Si2GeSn in Fmm2, In substituting for Si, 1 in 16
functional: r2SCAN+rVV10
computed widest gap near the Fermi level: 0.251 eV
computed gap between filled and empty levels: 0.000 eV

In₂GaAl₃N₆ in Pm, neutral vacant In site (Va_{In}) (site 2 of 2), supercell of 24 atoms
functional: B3PW91
remark: doubtful
computed widest gap near the Fermi level: 1.175 eV

ordered AgGa₀.₅Al₀.₅O₂ in I4̄
functional: r2SCAN+rVV10
computed widest gap near the Fermi level: 0.794 eV
computed gap between filled and empty levels: 0.794 eV

zircon-type ScVO4 in I41/amd, Se substituting for V, 1 in 6
functional: HSE06
computed widest gap near the Fermi level: 2.508 eV
computed gap between filled and empty levels: 0.975 eV
net spin moment of the cell: 1 μB
largest spin moment on one atom: 0.173 μB
experiment: undoped ScVO4 (I41/amd): optical gap = 3.49 eV (77 K, lowest band of the luminescence excitation spectrum)

sulphur in P3₂21, substitutional Ag (Ag_{S}), 1 out of 54
functional: r²SCAN
computed widest gap near the Fermi level: 0.942 eV
computed gap between filled and empty levels: 0.428 eV
experiment: undoped S (Fddd): band gap = 2.6 eV (300 K)

Cd₄OF₆ in P4₂/nmc
functional: HSE06
computed widest gap near the Fermi level: 3.692 eV
computed gap between filled and empty levels: 3.692 eV

Ag3Cu3P2S8 in P1
functional: PBE0
computed widest gap near the Fermi level: 3.104 eV
computed gap between filled and empty levels: 3.104 eV
experiment: Ag1.5Cu1.5PS4 (alloy, Pmn21): band gap = 2.37 eV (diffuse reflectance)

stannite copper zinc tin sulfide, substitutional Be impurity at the Sn site (Be_{Sn}), 1 out of 4
functional: PBEsol
remark: doubtful: the moment doesn't fit the electron count, so bands are partly filled on this k-mesh
computed widest gap near the Fermi level: 0.216 eV
computed gap between filled and empty levels: 0.000 eV

zinc telluride in F4̄3m, substitutional Rh impurity at the Zn site (Rh_{Zn}), 1 out of 16
functional: evGW0@r2SCAN
remark: doubtful
computed widest gap near the Fermi level: 1.111 eV
experiment: undoped ZnTe (F-43m): band gap = 2.26 eV

MgCd₂SeTe₂ in P1, substitutional Sb impurity at the Se site (Sb_{Se}) (next to 2 Cd and 2 Mg), 1 out of 6
functional: HSE06
computed widest gap near the Fermi level: 0.724 eV
computed gap between filled and empty levels: 0.671 eV
net spin moment of the cell: 1 μB
largest spin moment on one atom: 0.421 μB

Ba₂LaNbO₆ in I4/m
functional: DD-RSH-CAM
computed widest gap near the Fermi level: 5.784 eV
computed gap between filled and empty levels: 5.784 eV

α-PbO2-type magnesium fluoride, substitutional Ag impurity at the Mg site (Ag_{Mg}), 1 out of 8
functional: WC
computed widest gap near the Fermi level: 4.506 eV
computed gap between filled and empty levels: 0.038 eV
experiment: undoped MgF2 (P42/mnm): band gap = 12.4 eV (reflectance)

CsClF₂ in C2/m, substitutional S impurity at the Cl site (S_{Cl}), 1 out of 8
functional: HSE06
remark: doubtful
computed widest gap near the Fermi level: 2.009 eV

LiSr₂SiO₄F in P2₁/m, substitutional Na impurity at the Li site (Na_{Li}), 1 out of 4
functional: HSE06
computed widest gap near the Fermi level: 6.505 eV
computed gap between filled and empty levels: 6.505 eV

YAlGeO₅ in Pbam, substitutional Ga impurity at the Al site (Ga_{Al}), 1 out of 4
functional: AM05
computed widest gap near the Fermi level: 3.947 eV
computed gap between filled and empty levels: 3.947 eV

Cs₂TiF₄Cl₂ in C2/m, substitutional Br impurity at the Cl site (Br_{Cl}), 1 out of 8
functional: r2SCAN0
computed widest gap near the Fermi level: 5.435 eV
computed gap between filled and empty levels: 5.435 eV